DFT results

Task: estimate the HSE result for Ta2V3Fe [R-3m].
Answer: lowest optical phonon frequency at Γ (imaginary shown as negative) 131.1 1/cm

Q: What does HSE give for LiMgP [R-3m]?
A: The calculated band gap E_g is 2.20 eV.
Measurements on LiMgP (F-43m) find a band gap of 2.43 eV (optical).

Task: estimate the MS2 result for TiPdAl5 [P4/mmm] (remark: doubtful: it includes the strain energy of another functional's geometry).
Answer: formation energy per atom -0.45 eV atom⁻¹

Q: What does GGA-PBEsol give for TaRhNiLi [I-4m2]?
A: The volume per atom is 13.2 Å³/atom.

Task: estimate the r²SCAN result for CdZn7Se2Te6 [Pmm2] (+1.6% biaxial strain in the (010) plane, other dimensions held).
Answer: lowest optical phonon frequency at Γ (imaginary shown as negative) 34.13 1/cm, mean high-frequency relative permittivity 7.617 and n_∞ (orientational average) 2.760

Task: estimate the r²SCAN result for Ag2Zn2AlInSe6 [P1].
Answer: electron band mass 0.12 m_0

Task: estimate the PET-OMat-S (machine-learned potential) result for AlB2P2Sb [P3m1].
Answer: lowest optical phonon frequency at Γ (imaginary shown as negative) 95.32 1/cm

Q: What does GFN1-xTB (tight binding) give for GeSi3 [Cc] (-3% uniaxial strain along [100])?
A: The calculated band gap E_g is 0.00 eV.

Task: estimate the r²SCAN result for Sn2GeSi [P-4m2] (at 8 GPa).
Answer: calculated lowest direct bandgap 0.614 eV

Q: What does GGA-PBEsol give for CaMg2Bi2 [P-3m1] (-0.75% biaxial strain in the (0001) plane) (remark: without LO-TO splitting)?
A: The ω_max(Γ) is 235 1/cm.

Task: estimate the GGA-PBEsol result for Ir4N [Pm-3m].
Answer: ν_H 0.396, longitudinal wave velocity of the polycrystalline aggregate 4.686 km s⁻¹, polycrystalline transverse sound velocity 1.948 km s⁻¹ and θ_D from elastic constants 278.9 K

Q: What does r²SCAN give for LaInO3 (lanthanum indate) [P6_3/mmc]?
A: The lattice parameter along the a axis is 3.837 Å, the c-axis length is 12.32 Å, the volumetric mass density is 6.382 g/cm3, the ⟨d_NN⟩ is 2.173 Å, the shortest La nearest-neighbour distance is 2.433 Å and the distance from lanthanum to the furthest atom in its first coordination sphere is 2.433 Å.

Task: estimate the r2SCAN+SOC result for CaZn2Ga3 [P6/mmm].
Answer: volume per atom 18.6 Å³/atom

Q: What does MACE-MPA-0+D3(BJ) (machine-learned potential) give for Sn3GeS2Se6 [P3m1] (+1.6% biaxial strain in the (0001) plane, other dimensions held)?
A: The strain energy E_s is 4.839 meV atom⁻¹ and the mean in-plane stress σ_∥ (positive = tensile) is 1.936 GPa.

Q: What does GGA-PBEsol give for Sr4SiGeO8 [F222]?
A: The mean high-frequency relative permittivity is 3.214 and the n_∞ (orientational average) is 1.793.

Task: estimate the DFT-LDA result for InAl2SbAs2 [Immm].
Answer: formation energy per atom -0.10 eV atom⁻¹

Task: estimate the r²SCAN result for Mg2TiCu [I4/mmm] (on the lattice of Mg2ZrCu).
Answer: phonon resistivity ρ_ph perpendicular to c at T = 300 K 46.95 μΩ cm, ρ_c (phonon-limited, 300 K) 57.89 μΩ cm, electron-phonon coupling constant λ 0.415 and electron mean free path at 300 K 5.309 nm

Q: What does GGA-PBEsol give for KRbRuO2Cl4 [I-4m2]?
A: The volume per atom is 24.4 Å³/atom.

Q: What does WC give for Sc6As2PSe3 [C2/m]?
A: The mean density of states in a window of roughly ±0.4 eV centred on E_F is 0.419 states/eV per atom.

Q: What does r²SCAN give for CdZn3SeTeS2 [Amm2]?
A: The hole effective mass (harmonic mean over directions) is 0.302 m_0, the maximum zone-centre phonon frequency ω_max of the modelled cell is 291.4 1/cm and the ΔE_mix vs. Amm2 CdZn3SeTe3 and Amm2 CdZn3SeS3 is 5.315 meV atom⁻¹.

Task: estimate the M08-HX result for MgCd2O3 [P-3m1] (+1.5% biaxial strain in the (0001) plane).
Answer: calculated band gap E_g 5.21 eV

Task: estimate the r2SCAN+D3(BJ)-ATM result for SrSnO3 [Imma].
Answer: calculated band gap E_g 2.63 eV
Measurements on SrSnO3 (Pnma) find a band gap of 4.16 eV.

Q: What does GGA-PBEsol give for CsBeCl3 [Cmc21]?
A: The static k value is 5.5.

Q: What does r²SCAN give for TiTaNbC3 [P4mm]?
A: The formation energy per atom is -0.85 eV atom⁻¹.